DFT results

Calculations on Pb₂TiSnO₆ (lead titanium tin oxide) [#25] (+1% biaxial strain in the (001) plane) with DFT (PBE) yield a distance from Sn to its farthest first-shell neighbor of 2.178 angstrom and an out-of-plane strain ε_⊥ for the (001) orientation of -1.639 %.
Calculations on ZrWC (zirconium tungsten carbide) [#156] with SevenNet-0 (machine-learned potential) yield a formation energy of -0.4 eV per atom.
With DFT (PBE), we obtain for intermetallic LaFe₃Sn₂ [#191] (-0.8% biaxial strain in the (0001) plane) a volume of 19 A^3/atom.
Calculations on VWN2Se2 [P4/mmm] (+1.5% biaxial strain in the (001) plane) with r2SCAN+rVV10 yield a largest local spin magnetic moment μ_spin of 1.488 Bohr magnetons.
With rev-vdW-DF2, we obtain for PtNi₇Si₈ (platinum nickel silicide) [#8] a volume of 13 A^3/atom.
Calculations on intermetallic Ag₅In₄Sn [#8] (+2% biaxial strain in the (010) plane, other dimensions held) with DFT (r2SCAN) yield a theoretical E_g of 0.0 eV.
With DFT (r2SCAN), we obtain for Zn₂SSe [#156] (+1% biaxial strain in the (0001) plane, other dimensions held) a minimum optical phonon frequency ω_min at the Γ point (imaginary modes negative) of 63.80 cm⁻¹.
Calculations on intermetallic PtRhCo₂ [#166] with DFT (PBEsol) yield a formation energy of 0.0 eV per atom.
With rev-vdW-DF2, we obtain for ZnGeO₂ [#8] (on the lattice of SnGeO2) an electron effective mass of 0.18 m0.
With DFT (PBE), we obtain for Ti5Si3 [I4/mcm] a formation energy of -0.7 eV per atom. In experiments on Ti5Si3 (P63/mcm), the formation enthalpy is -138.6 kcal/mol (298 K).
Calculations on intermetallic Ti₄MoAl₃ [#8] (-2% biaxial strain in the (100) plane) with DFT (PBE) (remark: doubtful: the average over energy may be far from the value at the Fermi level itself, and can even change the other way) yield a density of states within about 0.2 eV of the Fermi energy of 0.814 states/eV per atom.
With rev-vdW-DF2, we obtain for rock-salt BaSe [Fm-3m] (+2.4% biaxial strain in the (001) plane) a theoretical E_g of 1.8 eV. Experiment gives unstrained BaSe (Fm-3m) a band gap of 3.6 eV.
With DFT (PBE), we obtain for intermetallic Hf₂MnGa₃ [#57] a theoretical lowest unoccupied minus highest occupied band energy on the Brillouin-zone sampling grid (can exceed the band gap, 0 if smaller than 0.1 eV) of 0.00 eV.
Calculations on PbSrZr₂O₆ (lead strontium zirconium oxide) [#38] with RPBE yield a theoretical minimum direct band gap of 3.731 eV.
Calculations on ZnCdAl [P4mm] (-1% uniaxial strain along [110]) with DFT (LDA) yield a volume of 17 A^3/atom.
With DFT (PBEsol), we obtain for Cd₂SeTe [#115] (+2% biaxial strain in the (001) plane) an out-of-plane strain ε_⊥ for the (001) orientation of -2.910 %.
Calculations on Pb2SbNbO6 [Amm2] with AM05 yield an orientationally averaged effective hole mass (harmonic average) of 0.382 m0.
With LAK, we obtain for MnFe₂CoGe₂ (manganese iron cobalt germanide) [#156] a density of states within about 0.2 eV of the Fermi energy of 0.548 states/eV per atom, a spin polarization around the Fermi energy of -17.92 % and a largest local spin magnetic moment μ_spin of 3.122 Bohr magnetons.
With DFT (PBEsol), we obtain for intermetallic HfTiW₄ [#216] (remark: doubtful: it includes the strain energy of another functional's geometry) a formation energy of 0.0 eV per atom.
With DFT (PBE), we obtain for LiCoF4 [I41/amd] a formation energy of -2.1 eV per atom.
With DFT (LDA), we obtain for CsAgMgSe₂ (cesium silver magnesium selenide) [#115] a volume of 29 A^3/atom.
With DFT (PBEsol), we obtain for RbInCu₂O₄ (rubidium indium copper oxide) [#38] (on the lattice of KInCu2O4) a largest local spin magnetic moment μ_spin of 0.347 Bohr magnetons.
With DFT (PBEsol), we obtain for Cu₃Ni₃In₂Sb₂ (copper nickel indium antimonide) [#25] (-3.6% biaxial strain in the (001) plane, other dimensions held) (remark: doubtful: the k-mesh, or the interpolation on it, may be too coarse) a density of states within about 0.2 eV of the Fermi energy of 0.340 states/eV per atom.
With DFT (PBE), we obtain for SnSi5C6 [P31m] a theoretical minimum direct band gap of 2.469 eV.
With WC, we obtain for CoBC [P-6m2] a magnetic moment per atom of 0.5 μ_B/atom.
With DFT (PBEsol), we obtain for rock salt lithium chloride [#225] (+3% biaxial strain in the (110) plane) a volume of 17 A^3/atom. Experiment gives unstrained LiCl (Fm-3m) a volume of 17.00 Å³/atom (diffraction).
Calculations on cubic perovskite CsHgF₃ with PBE+SOC yield a theoretical E_g of 1.0 eV.
With DFT (PBE), we obtain for AgCuCl₂ (silver copper chloride) [#156] (at 6 GPa) a volumetric strain of -14.07 %.
With SevenNet-0 (machine-learned potential), we obtain for 2H delafossite silver cobalt oxide (+2.25% biaxial strain in the (0001) plane, other dimensions held) (remark: without LO-TO splitting) a top zone-centre optical mode of 448 cm⁻¹.
With DFT (LDA), we obtain for CeCu2Ge2 [I4/mmm] a volume of 16 A^3/atom.
Calculations on Ga2AlN3 [Cm] (+0.75% biaxial strain in the (001) plane) with HSE06@PBE yield a theoretical E_g of 3.8 eV. Experiment gives Ga2AlN3 (alloy, P63mc) a band gap of 4.09 eV (film, photoluminescence peak).
Calculations on Ba3TaTi2O9 [Cmmm] (-0.5% uniaxial strain along [001]) with DFT (PBEsol) yield an a-axis length of 5.680 angstrom, a b lattice parameter of 17.04 angstrom, a lattice constant c of 3.991 angstrom, a D_calc of 7.161 g/cc, an average nearest-neighbor distance of 2.151 angstrom and a d_min(Ti–first shell) of 1.982 angstrom.